Calculated properties

Al4N3F3 (C2) by DFT (PBEsol) -> volume 9.7 Å³/atom
La2Y2ScAl3O12 (P-4) by MACE-MPA-0+D3(BJ) (machine-learned potential) -> volume 11.1 Å³/atom
Hf3SiO8 (#65) by DFT (PBEsol) -> volume 11.2 Å³/atom
lanthanum zirconate pyrochlore by MACE-MPA-0 (machine-learned potential) -> volume 14.7 Å³/atom; vs lab value: volume 14.26 Å³/atom (diffraction)
TiZrSi2 (#26) by DFT (PBEsol) -> volume 16.0 Å³/atom
cubic gallium antimonide by PET-OMat-S (machine-learned potential) -> volume 30.0 Å³/atom
CuAu-ordered InGaP2 (P-4m2) by DFT (PBEsol) -> volume 22.6 Å³/atom
SiGeO4 (#20) by DFT (PBEsol) -> volume 14.5 Å³/atom
Ge4SSe3 (#6) by r²SCAN+rVV10 -> volume 23.0 Å³/atom
Ti2HfN3 (#71) by DFT (PBEsol) -> volume 10.1 Å³/atom
VW2Si3Ge3 (Cm) by DFT (PBE) -> volume 14.3 Å³/atom
iron diantimonide (#58) by DFT (PBEsol) -> volume 19.3 Å³/atom; vs lab value: volume 20.32 Å³/atom (diffraction)